compound	symmetry	system	measured	functional	remark	result
C15 ZrV2	Fd-3m	-	volume = 17.09 Å³/atom (diffraction)	PBEsol	-	cell volume per atom 16.0 A^3/atom
CsBiMo2O8	P-3m1, trigonal	-	-	r2SCAN	-	cell volume per atom 22.0 A^3/atom
Ba2LaNbO6	C2/m, monoclinic	(100) biaxial strain, ε = -1%	-	PBE	doubtful	harmonic mean of the directional hole effective masses 2.117 m0
Mg2GeSiN4	Pc, monoclinic	-	-	PBEsol	-	calculated minimum direct energy gap 3.608 eV
PbPS3	P2_1/c, monoclinic	-	-	LDA	-	harmonic mean of the directional hole effective masses 0.934 m0
elpasolite K2NaAlF6	-	(111) biaxial strain, ε = +2%	-	PBEsol	-	strain energy Es 2.931 meV/atom; average in-plane stress (tensile positive) 1.698 GPa
MnO2	Pnnm	+3% uniaxial strain along [001]	unstrained MnO2 (P42/mnm): volume = 9.26 Å³/atom (diffraction)	PBEsol	-	cell volume per atom 9.1 A^3/atom
Ga3BP4	R3m, rhombohedral	-	-	PBEsol	-	cell volume per atom 17.9 A^3/atom
NaYBi6	P4/mmm	-	-	PET-OMAD-S (machine-learned potential)	-	formation energy per atom -0.32 eV/atom
GeSnSSe	R3m, rhombohedral	(0001) biaxial strain, ε = +2%	-	HSE06	-	calculated E_gap 0.32 eV
HfZrS4	P2_1/m, monoclinic	-	-	PBEsol	-	density 5.654 g cm⁻³; average nearest-neighbor distance ⟨dNN⟩ 2.545 angstrom; lattice constant a 6.884 angstrom; lattice parameter b 3.756 angstrom; c-axis length 9.371 angstrom; angle β between the conventional lattice vectors a and c 105.3 degrees
BeCdSi2P4	I-4, tetragonal	-	-	PBEsol	-	electron effective mass m* 0.33 m0
Na9Ga4	Cmcm	on the lattice of Na9Sn4	-	r2SCAN	-	DOS within ~0.4 eV of EF 0.433 states/eV per atom
rock-salt NaF	-	(111) biaxial strain, ε = -1%	unstrained NaF (Fm-3m): band gap = 11.5 eV (approximate)	PBE0@PBE	-	calculated E_gap 9.09 eV
P2Se3	P2_1/c, monoclinic	ε_[100] = +2.4%, uniaxial	-	PBE+D3(BJ)	-	cell volume per atom 24.8 A^3/atom
Bi3SbSe6	-	two-dimensional crystal	-	PET-OMAD-S (machine-learned potential)	-	formation energy per atom -0.34 eV/atom